Computed values

Within HSE06+D3(BJ), C6Cl2N2S4 in P21/c (at 4 GPa) is found to have a computed band gap of 0.95 eV.
calcium metagermanate wollastonite in P-1 (+2.4% (001) biaxial strain) was studied in HSE12s, where its computed band gap equals 5.52 eV.
SbTeSe4 in C2/m (C2/m order) was studied in r2SCAN+D3(BJ), where its computed band gap equals 0.00 eV.
Within PBEsol+DMFT, CoIr2Zr4 in R-3m (-2% (0001) biaxial strain) is found to have a computed band gap of 0.00 eV.
Within HSE06 hybrid DFT, BeCd3TeSe3 in R3m is found to have a computed band gap of 1.87 eV.
Sc6SeTe8 in P3m1 was studied in HSE06 hybrid DFT, where its computed band gap equals 1.11 eV.
CuPSiTi in P4/nmm was studied in HSE06 hybrid DFT, where its computed band gap equals 0.00 eV.
LiNbO3-type lithium metatantalate (uniaxial strain ε = +2% along [1-100]) was studied in HSE06 hybrid DFT, where its computed band gap equals 5.23 eV. When unstrained LiTaO3 (R3c) is measured, the band gap is 4.7 eV.
scheelite calcium wolframate (+3% strain along [001], no Poisson relaxation) was studied in optB88-vdW, where its computed band gap equals 4.09 eV.
trizinc dinitride in R-3c was studied in r2SCAN meta-GGA, where its computed band gap equals 0.21 eV. Experimentally, Zn3N2 (cubic anti-bixbyite, Ia-3) has an optical gap of 1.35 eV (film, optical transmittance and reflectance).
Within TM, mercury(II) telluride in P42/mnm is found to have a computed band gap of 0.00 eV. Experimentally, HgTe (zincblende, F-43m) has a band gap of 0.0 eV (298 K, zero-gap, direct).
Within PBEsol+D3(BJ), Ga2Se2Te in P1 is found to have a computed band gap of 1.07 eV.
Within HSE06+D3(BJ), Bi2Te3-type In2Te3 in R-3m (at 2 GPa) is found to have a computed band gap of 0.00 eV. In experiments on In2Te3 (α, F-43m) at ambient pressure, the band gap is 1.1 eV (298 K).
C14H12N2O4 in P-1 (-0.8% (001) biaxial strain) was studied in r2SCAN+rVV10, where its computed band gap equals 3.15 eV.
BCuS2 in I-42d (+1.6% (100) biaxial strain) was studied in HSE06 hybrid DFT, where its computed band gap equals 2.89 eV. As measured, unstrained BCuS2 (I-42d) has a band gap of 3.61 eV (powder, UV-Vis diffuse reflectance).
NbSb in P213 was studied in PBEsol+DMFT, where its computed band gap equals 0.00 eV.
Within optB88-vdW, Ge3STe2 in Cm is found to have a computed band gap of 0.73 eV.
Within HSE06 hybrid DFT, As2CdPb in I-42d is found to have a computed band gap of 0.00 eV.
AsCaCu4Sb in Cmmm (P = 12 GPa) was studied in HSE06 hybrid DFT, where its computed band gap equals 0.00 eV.
Ag4Au5Cu in P2/m was studied in HSEsol, where its computed band gap equals 0.00 eV.
Within DFT-LDA, Br6HfLi2 in P-31m is found to have a computed band gap of 3.00 eV.
Within r2SCAN+rVV10, Cr2Mo3Nb3 in Immm is found to have a computed band gap of 0.00 eV.
Al8Te3Se in Amm2 was studied in HISS, where its computed band gap equals 0.00 eV.
Within PBEsol+DMFT, Co3BSn in Pm-3m (+1.5% shear strain between [001] and [110]) is found to have a computed band gap of 0.00 eV.
AsNiZn in F-43m was studied in optB88-vdW, where its computed band gap equals 0.00 eV.
BaAgGa3 in I4mm (+3.38% shear strain between [001] and [100]) was studied in r2SCAN meta-GGA, where its computed band gap equals 0.00 eV.
Within vdW-DF-cx, ClF5K3Rh in Cm is found to have a computed band gap of 1.88 eV.
Within HSE06 hybrid DFT, AlNiTi in P63/mmc is found to have a computed band gap of 0.00 eV.
Within PBEsol+D3(BJ), As2GeMg2P2Si in P1 (58% unlike-species pairs, P1 ordering) is found to have a computed band gap of 1.29 eV.
BeMgP4PbSn in Ama2 was studied in DFT (PBEsol), where its computed band gap equals 0.00 eV.
PtSe3TeZr in Pm (with the lattice vectors of HfZrSe3Te) was studied in HSE06 hybrid DFT (remark: doubtful), where its computed band gap equals 0.40 eV.
Within r2SCAN meta-GGA, Hf3TaSe8 in R-3m is found to have a computed band gap of 0.00 eV.